DFT results

Mg5Ni2O8 in Immm was studied in r2SCAN+U, where its bulk modulus equals 161 GPa.
Within r2SCAN+rVV10, Li2BeGeO4 in I-4 is found to have a bulk modulus of 113 GPa.
Y2Fe2C in R-3m was studied in DFT (r2SCAN), where its bulk modulus equals 95 GPa.
Within DFT (r2SCAN), BaGe2P2 in P42mc is found to have a bulk modulus of 54 GPa.
Ca2MnWO6 in P21/c was studied in r2SCAN+U, where its bulk modulus equals 145 GPa.
Within r2SCAN+rVV10, CuS2 in C2/m is found to have a bulk modulus of 86 GPa. Experimentally, CuS2 (Pa-3) has a bulk modulus of 98.8 GPa (powder, X-ray diffraction to 7 GPa).
Within r2SCAN+U, MgAl4V3B4O16 in Pm is found to have a bulk modulus of 187 GPa.
Within DFT (r2SCAN), Ca6NbO8 in Fm-3m is found to have a bulk modulus of 110 GPa.
Ga6AlAs7 in R3m was studied in DFT (r2SCAN), where its bulk modulus equals 73 GPa.
Within r2SCAN+rVV10, Mg2(BO3)(OH) in P21 is found to have a bulk modulus of 27 GPa.
Ca2NiWO6 in P21/c was studied in r2SCAN+U, where its bulk modulus equals 160 GPa.
Within DFT (r2SCAN), Sc2Co2NiCuIn2 in P-4m2 is found to have a bulk modulus of 114 GPa.